DFT results

compound & space group & system & experimental value & theory & remark & result \\
\hline
Rb$_{8}$AuIn$_{11}$ & R$\bar{3}$c, no. 167 & - & - & r2SCAN & - & G-modulus 8 GPa; Young's modulus E 21 GPa \\
Mg$_{2}$TiCl$_{6}$ & Pnnm, no. 58 & - & - & r2SCAN+U+rVV10 & - & average volume per atom 21.7 Å³ per atom \\
zinc-blende BeS & - & - & density 2.36 g/cm³ (cubic, 298 K), cohesive energy 824 kJ/mol (heats of formation) & r2SCAN & - & crystallographic density D$_{x}$ 2.36 g/cm^3; ΔE vs. competing phases -1222 meV/atom; energy of cohesion 4.60 eV atom⁻¹ \\
Sr$_{2}$LuS$_{3}$ & P$\bar{3}$m1, no. 164 & - & - & r2SCAN & - & bulk modulus K 68 GPa \\
CoFe$_{3}$(PO$_{4}$)$_{4}$ & Pm, no. 6 & - & - & r2SCAN+U & - & calculated direct gap E$_{g}$^dir 1.51 eV \\
RbErHgCl$_{6}$ & P312, no. 149 & - & - & HSE06 & 4f levels left out & calculated bandgap energy 4.14 eV \\
triclinic FeMoO₄ & No. 2 & - & - & r2SCAN+U & - & average volume per atom 11.2 Å³ per atom \\
rhombohedral LaAlO$_{3}$ & - & temperature: 300 & thermal conductivity 11.5 W/(m K) (295 K, dc heated bar) & Boltzmann equation in the hybrid HSE06 & - & average κ$_{L}$ at 300 K (HSE06, BTE) 8.90 W/m·K; lowest directional lattice thermal conductivity at 300 K from the Boltzmann transport equation with HSE06 8.13 W/m·K; ratio of κ$_{L}$ along the most conductive direction to that along the least conductive at 300 K (Boltzmann transport, HSE06) 1.28; phonon ⟨Γ/ω⟩ at 300 K (HSE06, BTE) 2.20 %; relative coherence contribution to the lattice thermal conductivity at 300 K (BTE, HSE06) 8.00 % \\
Nb$_{3}$As$_{2}$Te$_{2}$ & P$\bar{3}$m1, no. 164 & - & - & PBEsol with the coupling to phonons & - & electronic heat capacity coefficient γ$_{el}$ 15.73 mJ/(mol K²) \\
WMo$_{3}$As$_{8}$Te$_{8}$ & P3m1, no. 156 & - & - & vdW-DF3-opt2 & - & formation energy -0.10 eV atom⁻¹ \\
In2SnS4 & Fd-3m & - & - & r2SCAN & - & average volume per atom 25.7 Å³ per atom \\
Sc$_{3}$S$_{4}$ & Cmmm, no. 65 & wavelength: 1064, thickness: 10 & - & PBEsol & - & variation of reflectance R with polarisation at 1064 nm 69 points \\
NbO$_{2}$ & Pbcn, no. 60 & - & NbO2 (I41/a): density 5.9 g/cm³ (X-ray); NbO2 (tetragonal, I41/a): cohesive energy 6.9272 eV per atom (0 K) & r2SCAN+rVV10 & - & crystallographic density D$_{x}$ 5.90 g/cm^3; ΔE vs. competing phases 79 meV/atom; energy of cohesion 6.92 eV atom⁻¹; D(E$_{F}$) 0.31 per eV per atom \\
monoclinic HfO$_{2}$ & P2$_{1}$/c, no. 14 & - & - & DD-r2SCANH with spin-orbit coupling & - & minimum direct energy gap less the fundamental gap with the dielectric-dependent hybrid DD-r²SCANH 0.07 eV \\
LaCoTeO$_{6}$ & P6$_{3}$22, no. 182 & - & - & fully quasi-harmonic phonons in HSE06 (with r2SCAN's k-mesh correction) & - & HSE06 fully quasi-harmonic mean linear CTE at 300 K 4.1 10⁻⁶/K \\
LiBO2 & I-42d & - & - & G₀W₀@r2SCAN & - & minimum vertical band gap from one-shot GW with spin-orbit coupling 10.92 eV; calculated difference between the direct and fundamental band gaps (G0W0+SOC) 0.09 eV \\
AgCrVO$_{3}$F$_{3}$ & P2$_{1}$2$_{1}$2$_{1}$, no. 19 & - & - & r2SCAN+U & - & average volume per atom 12.5 Å³ per atom \\
YBeTaO5 & C2/c & (110) surface & - & r2SCAN & perhaps lowered by a distortion & surface energy 0.91 J/m² \\
RuN$_{3}$F$_{2}$ (001) & P$\bar{1}$, no. 2 & - & - & r2SCAN+rVV10 & - & ionization potential (IP) 6.28 eV \\
LiZn$_{2}$GaO$_{4}$ & I$\bar{4}$2m, no. 121 & - & - & r2SCAN & - & crystallographic density D$_{x}$ 5.00 g/cm^3; ΔE vs. competing phases 13 meV/atom; energy of cohesion 4.25 eV atom⁻¹ \\
AcBr2F & R3m & - & - & HSE06 & - & calculated bandgap energy 5.40 eV \\
Li$_{3}$In$_{3}$Ge$_{2}$ & P6$_{3}$/mcm, no. 193 & - & - & r2SCAN & - & calculated bandgap energy 0.00 eV \\
Ru$_{2}$NbIn & Fm$\bar{3}$m, no. 225 & temperature: 300, mass of: Nb, mass: 50.9 & - & Boltzmann equation in r2SCAN+rVV10, with Nb's mass set to 50.9 & - & average frequency-normalised phonon broadening at 300 K from Boltzmann transport in r2SCAN with a modified mass for one element 0.39 %; relative coherence contribution to the lattice thermal conductivity at 300 K (BTE, r2SCAN, one element's mass changed) 0.88 %; four-phonon contribution to the total scattering rate of heat-carrying phonons at 300 K with one element's mass modified (BTE, r2SCAN) 4.5 %; phonon mean free path at 50% cumulative lattice thermal conductivity at 300 K (BTE, r2SCAN, one element's mass changed) 28.7 nm \\
BeSnTe$_{2}$ & P3m1, no. 156 & - & - & r2SCAN+rVV10 & - & crystallographic density D$_{x}$ 5.61 g/cm^3; ΔE vs. competing phases 123 meV/atom; energy of cohesion 3.34 eV atom⁻¹ \\